Compound; Symmetry; System; Method; Remark; Calculated band gap E_g [eV]; measured
KEuPSe4; P21/m, monoclinic; -; r2SCAN0; -; 2.87; band gap 1.88 eV
LBO (LiB3O5); -; -; r2SCAN0; -; 9.57; band gap 7.78 eV (298 K, direct)
rhombohedral Cs4PbBr6; -; -; r2SCAN0; -; 5.70; optical gap 3.94 eV (single crystal, 295 K, optical absorption)
pyrite FeS2; -; -; BEEF-vdW; -; 0.62; -
Cs2Hg3S4; Ibam, orthorhombic; structure relaxed with r2SCAN+rVV10; r2SCAN0; -; 3.83; band gap 2.81 eV (direct)
fluorite CdF2; Fm-3m, cubic; -; B3LYP; -; 5.24; band gap 8.0 eV (cubic fluorite)
iridarsenite (IrAs2); -; single point on the r2SCAN geometry; GLLB-SC; -; 1.06; optical gap 1.0 eV (arsenopyrite type, powder, 298 K, approximate value, diffuse reflectance)
Ba2InSbSe5; Cmc21; on the r2SCAN+rVV10 structure; r2SCAN0; -; 2.29; band gap 1.92 eV (powder)
tetrahedrite Cu12Sb4S13; -; -; vdW-DF-cx; -; 0.00; -
Ba3Ho2P4S16; Pbcn; -; revPBE+D3; 4f levels left out; 2.32; -
bixbyite-type Tm2S3; -; -; HSE06; 4f levels left out; 3.20; Tm2S3 (cubic): band gap 2.43 eV
zircon-type YAsO4; I41/amd; -; PBE+D3; -; 3.96; -
spinel ZnCr2O4; -; r2SCAN+U relaxed structure; G₀W₀@r2SCAN; -; 3.94; -
AgAsSe2; R-3m, rhombohedral; -; PBE0; -; 0.91; AgAsSe2 (rocksalt (B1), Fm-3m): band gap 0.9 eV
AgBiP2S6; P-1, triclinic; structure relaxed with r2SCAN+rVV10; HSE06 with spin-orbit coupling; -; 1.56; band gap 1.7 eV (powder, 295 K, diffuse reflectance)
2MC-Sb5O7I; -; structure relaxed with r2SCAN+rVV10; G₀W₀@HSE06; -; 4.52; optical gap 3.3 eV (2MC, single crystal, 298 K, optical absorption edge)
cubic AlAs; -; single point on the r2SCAN geometry; G₀W₀@r2SCAN; -; 2.43; band gap 2.16 eV (cubic, indirect)
rock-salt CrN; Fm-3m, cubic; single point on the r2SCAN geometry; G₀W₀@HSE06; -; 1.51; -
X2-Y2SiO5; C2/c; -; revPBE+D3; -; 5.15; optical gap 6.69 eV (8 K)
cubic ZrW2O8; P213, cubic; single point on the r2SCAN geometry; CAM-B3LYP; -; 8.35; band gap 4.0 eV
scheelite-type PbWO4; I41/a; on the r2SCAN structure; PBE0; -; 5.15; optical gap 4.3 eV (exciton peak from polarized reflectivity)
CdMoTeO6; P-421m, tetragonal; structure relaxed with r2SCAN+rVV10; G₀W₀@HSE06; -; 5.32; band gap 3.59 eV (tetragonal)
AuCl3; P21/c; -; SCAN; -; 1.64; -
RbBiGeS4; P21/c, monoclinic; -; HSE06+D3; -; 2.54; RbBiGeS4 (monoclinic): band gap 2.23 eV